Simulation summary

[PET-OMat-S (machine-learned potential)] MoRuSi (space group F-43m, cubic): bulk modulus = 216 GPa
[DFT (PBEsol)] CdF6Pt (space group R-3m, rhombohedral) (remark: doubtful): volume = 16.1 Å³/atom; vs experiment: CdF6Pt (R-3): volume = 13.82 Å³/atom (diffraction)
[WC] FLi: CBM effective mass = 0.89 mₑ
[DFT (PBEsol)] Na2SeSiZn2 (space group P4mm, tetragonal), -1.5% biaxial strain in the (001) plane: elastic strain energy = 3.123 meV/atom, avg. in-plane stress (+ = tension) = -1.491 GPa
[HSE06@PBE] P2Pd3S8 (space group P-3m1, trigonal), +1.5% uniaxial strain along [1-100]: calculated lowest direct bandgap = 2.730 eV
[DFT (PBEsol)] HfO4Si (space group Fmmm, orthorhombic): CBM effective mass = 0.77 mₑ
[MS2] ReS4W, two-dimensional crystal, +2% uniaxial strain along a shortest lattice vector: work function Φ = 4.12 eV
[HSE06@PBE] Br5Cs2IPb2 (space group Cmmm, orthorhombic), +0.8% biaxial strain in the (010) plane: calculated band gap = 2.07 eV
[optB88-vdW] anatase IrO2 (space group I4_1/amd, tetragonal): volume = 12.3 Å³/atom; vs experiment: IrO2 (P42/mnm): volume = 10.68 Å³/atom (diffraction)
[DFT (PBEsol)] Nb, at 10 GPa: DOS within ~0.2 eV of EF = 1.412 states/eV per atom, avg. Fermi velocity vF = 5.968 10⁵ m/s, melting temperature Tm = 3047 K; vs experiment: Nb (cubic, Im-3m) at ambient pressure: melting point = 2468 °C, or 2741 K
[DFT (PBEsol)] Au2S (space group Pn-3m, cubic), at 1.5 GPa (remark: doubtful): a = 5.243 Å, average nearest-neighbor distance = 2.270 Å, shortest bond length from Au to its first coordination sphere = 2.270 Å, longest Au–X distance (X = first-shell neighbor) = 2.270 Å; vs experiment: Au2S (Cu2O type, Pn-3m) at ambient pressure: a = 5.02 Å (metastable compound)
[PBEsol+D3] defect chalcopyrite Al2CdS4 (space group I-4, tetragonal) (remark: doubtful): reciprocal of the direction-averaged inverse hole effective mass = 1.481 mₑ
[DFT (PBEsol)] NaMnAs (space group P4/nmm): bulk modulus = 42 GPa
[DFT (PBEsol)] bcc Na: DOS within ~0.2 eV of EF = 0.434 states/eV per atom, avg. Fermi velocity vF = 11.18 10⁵ m/s
[rSCAN] B2Ga2N3Sb (space group Amm2, orthorhombic) (remark: doubtful): DOS within ~0.2 eV of EF = 0.063 states/eV per atom
[RPBE] Al2NiRu (space group P4/mmm, tetragonal), -1% biaxial strain in the (110) plane: DOS within ~0.2 eV of EF = 0.358 states/eV per atom, avg. Fermi velocity vF = 5.191 10⁵ m/s, elastic strain energy = 2.959 meV/atom, avg. in-plane stress (+ = tension) = -3.789 GPa
[DFT (PBEsol)] GeBiSbS4 (space group I-4m2): ΔHf = -0.24 eV atom⁻¹
[DFT (PBEsol)] GeO6Si2 (space group C222, orthorhombic), -1.5% biaxial strain in the (001) plane (remark: doubtful): reciprocal of the direction-averaged inverse hole effective mass = 2.485 mₑ
[DFT (PBE)] B1 GaN: one-third of the trace of the high-frequency dielectric tensor = 8.643, polarization-averaged long-wavelength refractive index = 2.940, signed birefringence (nε − nω) = 0.000; vs experiment: GaN (wurtzite, P63mc): electronic permittivity = 5.47 (300 K), refractive index = 2.3 (at 1550 nm)
[DFT (PBEsol)] B1 HNa: calculated lowest direct bandgap = 4.514 eV
[DFT (PBE)] zincblende CSn (space group F-43m, cubic): calculated lowest direct bandgap = 0.644 eV
[DFT (LDA)] zincblende MgO, on the lattice of ZnO: average nearest-neighbor distance = 1.950 Å, avg. NN distance at the Mg site (4 neighbors) = 1.950 Å
[PET-OMat-S (machine-learned potential)] AlRu (space group R-3m, rhombohedral): ΔHf = -0.35 eV atom⁻¹; vs experiment: AlRu (Pm-3m): formation enthalpy = -120 kJ/mol
[PET-OMAD-S (machine-learned potential)] HgS2Se2Zn3 (space group P3m1, trigonal): ΔHf = -0.57 eV atom⁻¹
[DFT (PBEsol)] TiCoNiSi2 (space group I-4m2): theoretical density = 5.884 g/cm3, average nearest-neighbor distance = 2.331 Å, a = 3.568 Å, unit-cell parameter c = 9.826 Å, avg. NN distance at the Ti site (16 neighbors) = 2.901 Å
[DFT (PBEsol)] Ge2N4Sn (space group R3m, rhombohedral): a = 6.006 Å, unit-cell parameter c = 14.88 Å, theoretical density = 6.858 g/cm3, average nearest-neighbor distance = 1.981 Å
[GW (G0W0@PBE)] BrClLi6O2 (space group P4/mmm, tetragonal), +2% biaxial strain in the (001) plane: calculated lowest direct bandgap = 6.622 eV
[vdW-DF-cx] TaMo3S7Te (space group Cm): volume = 19.0 Å³/atom
[rSCAN] Hf2O8TiZr (space group Pmm2, orthorhombic): calculated band gap = 2.66 eV
[r2SCAN+D3(BJ)] CGe2O2 (space group I-4m2, tetragonal), -0.5% biaxial strain in the (001) plane: calculated band gap = 2.02 eV
[HSE06@PBE] Al2As3In2P (space group Cm, monoclinic), -0.8% uniaxial strain along [010]: calculated lowest direct bandgap = 1.560 eV
[PW91] GeMg2Na2Se (space group Pmm2, orthorhombic): volume = 28.4 Å³/atom